Simulation summary

r2SCAN and r2SCAN+rVV10 gives Sr2MgBiP [Cmc2_1] (remark: signs depend on the cell's orientation) a linear EO (Pockels) coefficient r<sub>23</sub> of 2.55 pm/V, a linear EO (Pockels) coefficient r<sub>42</sub> of 1.70 pm/V, a linear EO (Pockels) coefficient r<sub>51</sub> of -1.02 pm/V, a linear EO (Pockels) coefficient r<sub>33</sub> of -0.51 pm/V and a linear EO (Pockels) coefficient r<sub>13</sub> of 0.00 pm/V.
r2SCAN gives the strontium zirconium oxide Sr<sub>2</sub>Zr<sub>7</sub>O<sub>16</sub> [R-3] (at 300 K) a κ<sub>L</sub> along a of 5.7 W/m-K, a κ<sub>L</sub> along b of 5.7 W/m-K and a κ<sub>lat</sub> (c axis) of 6.7 W/m-K.
r2SCAN + SOC predicts that n-type carriers in calcium magnesium phosphide CaMg<sub>2</sub>P<sub>2</sub> [P-3m1] has a 900 K Seebeck coefficient when doped to 1e+18 carriers per cubic centimeter of -686 uV/K, a 900 K Seebeck coefficient when doped to 1e+19 carriers per cubic centimeter of -488 uV/K, a 900 K Seebeck coefficient when doped to 1e+20 carriers per cubic centimeter of -292 uV/K and a 900 K Seebeck coefficient when doped to 1e+21 carriers per cubic centimeter of -114 uV/K.
r2SCAN gives ZrSi2-type HfSi<sub>2</sub> an intraband plasma frequency Ω<sub>p</sub> of 4.0 eV, a r.m.s. band velocity at the Fermi level of 0.67 ×10⁶ m/s, a spin-summed Fermi-level DOS of 0.21 per eV per atom, an electron-phonon interaction constant λ<sub>el</sub>-ph of 0.25, a transport e-ph coupling strength (λ<sub>tr</sub>) of 0.25 and an energy below which phonons contribute 50% of the transport coupling constant λ<sub>tr</sub> of 26 meV. Measurements on it find a plasma energy of 1.5 eV (Drude parameters from optical data collated by Nava et al.).